{"compound": "Sr2ZrVO6", "space_group": "P4/mmm, tetragonal", "method": "PBEsol", "DOS at the Fermi level [states/eV per atom]": 0.266, "degree of spin polarisation around EF [%]": 99.81, "maximum local spin moment [μB]": 0.909}
{"compound": "ZrTiO4", "space_group": "Pmmn, orthorhombic", "method": "LDA", "atomic volume [A^3/atom]": 10.1}
{"compound": "WSSe", "system": "sheet", "method": "PBE", "remark": "doubtful", "E_vac − E_VBM [eV]": 5.77}
{"compound": "Cd3ZnSe4", "space_group": "Pm", "method": "LDA", "formation enthalpy [eV atom⁻¹]": -0.55}
{"compound": "HfMoN2", "space_group": "P3m1, trigonal", "system": "-1.6% biaxial strain parallel to (0001)", "method": "PBEsol", "atomic volume [A^3/atom]": 10.4}
{"compound": "Zr2Si4C5Ge", "space_group": "P3m1", "method": "rev-vdW-DF2", "density ρ [g cm⁻³]": 4.483, "average nearest-neighbor distance [Å]": 1.995, "cell length a [Å]": 3.166, "lattice constant c [Å]": 18.24, "average distance from the Zr site to its first coordination shell [Å]": 2.151}
{"compound": "RbNaBi2O4", "space_group": "C2", "method": "PBE", "CBM effective mass [m0]": 0.61}
{"compound": "w-BN", "system": "under uniaxial strain of +2.4% in the [1-100] direction", "method": "LDA", "atomic volume [A^3/atom]": 5.9, "experiment": "unstrained BN (F-43m): volume = 5.91 Å³/atom (diffraction)"}
{"compound": "InGaO3", "space_group": "R-3, rhombohedral", "system": "under uniaxial strain of -1.6% in the [1-100] direction", "method": "PBE", "cell length a [Å]": 5.240, "lattice constant c [Å]": 14.33, "density ρ [g cm⁻³]": 6.723, "average nearest-neighbor distance [Å]": 2.002, "shortest O–X distance (X in the first shell) [Å]": 1.967, "first-shell O bond distance (max.) [Å]": 2.310}
{"compound": "WGeSi", "space_group": "I4mm", "method": "PBE", "atomic volume [A^3/atom]": 14.5}
{"compound": "Ba2SnNbO6", "space_group": "P4/mmm", "method": "PBE", "lowest zone-centre optic mode frequency (negative when imaginary) [cm^-1]": -118.3}
{"compound": "PbCdTe2", "space_group": "R-3m, rhombohedral", "method": "PBE", "average DOS within approximately ±0.2 eV of the Fermi level [states/eV per atom]": 0.083}